formula  space group  case  method  average volume per atom [A^3/atom]  measured
SiC  Imm2  -3% biaxial strain in the (001) plane  GFN1-xTB (tight binding)  11  unstrained SiC (R3m): volume = 10.34 Å³/atom (diffraction)
CsCl-type rubidium bromide  Pm3̄m  -  DFT (PBEsol)  34  RbBr (Fm-3m): volume = 40.65 Å³/atom (diffraction)
Zr₂HfCN₂  Imm2  -  DFT (PBEsol)  12  -
V₄TiSi₃  I4/mcm  -1.5% biaxial strain in the (001) plane  SevenNet-0 (machine-learned potential)  13  -
Ni₃Pt₃CoMn  P4̄m2  -  MACE-MPA-0 (machine-learned potential)  13  -
delta′-dititanium nitride  -  +3% biaxial strain in the (001) plane  GFN1-xTB (tight binding)  12  unstrained Ti2N (I41/amd): volume = 12.58 Å³/atom (diffraction)
Heusler LiPd2Ge  Fm-3m  -  DFT (r2SCAN)  14  -
Zn₂Cd₂MgS₅  R3m  at 4 GPa  WC  21  -
ZrWSe₄  P3m1  -  vdW-DF-C09  22  -
CoCu₇  Pmmm  -  EAM (force field)  12  -
CdSnO3  C2/m  -1.2% uniaxial strain along [010]  DFT (r2SCAN)  14  -
Na2VNO6  R32  -  DFT (PBEsol)  14  -